Calculated properties

When S4SnSr2 in Ama2 (-1.2% (010) biaxial strain) is calculated with PBEsol, the electron band mass is 0.42 mₑ.
We ran PBEsol on GeO6Si2 in C222 (pressurized to 9 GPa) and found that its cell volume per atom is 14 Å3/atom.
When Cu2ZnSnS4 in I-42m is calculated with MACE-MPA-0+D3(BJ) (machine-learned potential), the cell volume per atom is 20 Å3/atom. Measurements on Cu2ZnSnS4 (I-4) find a volume of 20.02 Å³/atom (293 K, diffraction).
When TiAs in F-43m is calculated with LDA, the E_form is -0.3 eV atom⁻¹. When TiAs (P63/mmc) is measured, the formation enthalpy is -35.8 kcal/mol (298 K).
When Sc2GaAlN4 in P3m1 (at 3 GPa) is calculated with SCAN, the theoretical smallest valence-to-conduction band gap at the same k-point is 3.130 eV.
We ran PBE+D3(BJ) on spinel trigermanium tetranitride and found that its energy difference ΔE with respect to the I-43d phase is -1.33 meV/atom.
We ran r²SCAN on S3Sb2Y4 in P-43m (remark: doubtful: the gap is so narrow that the bands may be inverted) and found that its electron band mass is 0.13 mₑ.
We ran PBEsol on ordered ZnS0.625Se0.375 in P3m1 (+2% (0001) biaxial strain) and found that its theoretical smallest valence-to-conduction band gap at the same k-point is 1.395 eV.
We ran LDA on ordered In0.25Sc0.5Al0.25N in P-4m2 (+1.5% (001) biaxial strain) and found that its strain energy E_s is 1.625 meV/atom and its mean in-plane stress σ_∥ (positive = tensile) is 1.265 GPa.
We ran PBE on CsCrP2Se7 in C2 (+0.5% uniaxial strain along [100]) and found that its longest Cr–neighbour distance in the first coordination sphere is 2.561 angstrom and its strain averaged over the two transverse directions is -0.157 %.
We ran PBEsol on AuZnP3 in C2/m (-1.5% uniaxial strain along [100]) and found that its cell volume per atom is 18 Å3/atom.
We ran PBE on RbBr (rubidium bromide) in Fm-3m (at the lattice parameters of RbI) and found that its ⟨ε_∞⟩ is 2.246, its direction-averaged n(0) is 1.499 and its extraordinary minus ordinary refractive index is 0.000. In the lab, unstrained RbBr (NaCl type, Fm-3m) shows an electronic permittivity of 2.3 (infrared reflectivity oscillator fit). In the lab, unstrained RbBr (rocksalt, Fm-3m) shows a refractive index of 1.55 (single crystal).